DFT results

ScPtZn [Cmcm], (130) surface by r²SCAN -> electron work function 3.8 eV
AlCrO3 [R-3, rhombohedral] by r²SCAN -> ρ 4.64 g cm⁻³, formation energy ΔEcp relative to the most competing phases 17 meV atom⁻¹, crystal binding energy relative to isolated atoms 5.98 eV per atom
digallium trisulfide [Imm2, orthorhombic] by HSE06 -> formation enthalpy -0.8 eV per atom [experiment: Ga2S3 (Cc): formation enthalpy -516 kJ/mol, or -1.07 eV/atom (298 K, thermochemical tables)]
Dy2Fe14Al3 (10-10) surface [R-3m, rhombohedral] by r²SCAN -> specific surface energy 1.9 J/m2
gallium monoarsenide by r²SCAN -> r2SCAN electronic dielectric constant 11.64 [experiment: electronic permittivity 10.9 (300 K)]
orthorhombic praseodymium orthogallate by HSE06 -> ρ 7.35 g cm⁻³, formation energy ΔEcp relative to the most competing phases 14 meV atom⁻¹ [experiment: density 7.399 g/cm³ (perovskite, from unit-cell volume)]
Na2O [Fm-3m], (110) surface by r²SCAN -> specific surface energy 0.6 J/m2
LiSrIn4 [Immm] by r²SCAN -> net spin moment 0.0 μB/atom
Ca4As2S [I-42d, tetragonal] by r2SCAN+rVV10 -> phonon thermal conductivity κph in the direction where it is highest, from the Boltzmann equation with r2SCAN at room temperature 2.60 W/(m·K)
tetraarsenic triselenide [Pnma, orthorhombic] by HSE06+D3 -> highest zone-centre vibrational wavenumber from HSE06, excluding the LO shift 295 cm^-1, HSE06-calculated ratio of the strongest infrared line's strength to the summed strength of all lines 19 %, maximum IR mode intensity calculated with HSE06 65 km/mol per formula unit, total IR intensity per unit volume (HSE06) 1.90 km/mol per Å³, ν (strongest IR line, HSE06) 253 cm^-1
MgZnS2 [Pna21] by HSEsol, of the electrons alone, at long wavelengths -> birefringence magnitude 0.023, n 2.100
Mg2AsN3 [Cmc21, orthorhombic] by strained cells' stresses (r2SCAN) -> P-wave modulus (AMSET input) 245 GPa
SiSeS (100) surface [P21/c, monoclinic] by r2SCAN+rVV10 -> valence band maximum below the vacuum level 6.3 eV
MgZn2P2 [P42/nmc, tetragonal] by r2SCAN+rVV10 -> net spin moment 0.0 μB/atom
Na2PtC2 [P-3m1] by HSE06 -> calculated band gap 0.9 eV
ordered HgTe0.2Se0.8 [I-4, tetragonal] by r²SCAN -> shear modulus of elasticity 14 GPa, elastic modulus 37 GPa